Simulation summary

According to DFT-PBE, L12 YAl₃ has an average volume per atom of 19.3 Å³ per atom.

According to DFT-PBE, Ti3TaSi8 (Cm) has an average volume per atom of 14.5 Å³ per atom.

At the EAM (force field) level, NiFe (R-3m) shows an average volume per atom of 11.2 Å³ per atom. Measurements on NiFe (P4/mmm) find a volume of 11.49 Å³/atom (diffraction).

According to SevenNet-0 (machine-learned potential), rhombohedral ordered In₁.₅Al₀.₅O₃ (R3, #146) has an average volume per atom of 12.0 Å³ per atom.

According to MACE-MPA-0 (machine-learned potential), trigonal MgCd₂O₃ (P3̄m1, #164) (under biaxial strain of +2% in the (0001) plane) has an average volume per atom of 12.6 Å³ per atom.

According to DFT-PBEsol, rhombohedral Li₂PBiO₆ (R3, #146) has an average volume per atom of 10.2 Å³ per atom.

At the PET-OMAD-S (machine-learned potential) level, monoclinic TiSiC₂ (Cm, #8) shows an average volume per atom of 11.6 Å³ per atom.

At the PET-MAD-S 1.6 (machine-learned potential) level, HfMn2 (P63/mmc) (+2% biaxial strain in the (11-20) plane) shows an average volume per atom of 14.0 Å³ per atom. In the lab, unstrained HfMn2 (P63/mmc) shows a volume of 14.79 Å³/atom (diffraction).

According to DFT-PBEsol, monoclinic Mg₆SeTe₅ (Cm, #8) has an average volume per atom of 32.1 Å³ per atom.

At the DFT-PBE level, orthorhombic P₂WO₈ (Pnnm, #58) shows an average volume per atom of 14.0 Å³ per atom.

At the PET-OMAD-S (machine-learned potential) level, monoclinic AlIn₅As₆ (Cm, #8) (uniaxial strain ε = -2% along [010]) shows an average volume per atom of 27.0 Å³ per atom.

At the DFT (r2SCAN) level, monoclinic TiNiGe₂Si₂ (C2, #5) shows an average volume per atom of 14.4 Å³ per atom.

At the DFT (r2SCAN) level, Ti3WSi8 (Amm2) shows an average volume per atom of 14.1 Å³ per atom.

At the DFT (r2SCAN) level, orthorhombic ordered Hf₀.₇₅Zr₀.₂₅O₂ (Amm2, #38) shows an average volume per atom of 11.0 Å³ per atom.

At the DFT-PBEsol level, monoclinic ZrO₂ (P2₁/c, #14) shows an average volume per atom of 11.6 Å³ per atom. Measurements on it find a volume of 11.88 Å³/atom (diffraction).

At the DFT-PBE level, Sr2ZrTiO6 (I4/m) (at 6 GPa) shows an average volume per atom of 12.8 Å³ per atom.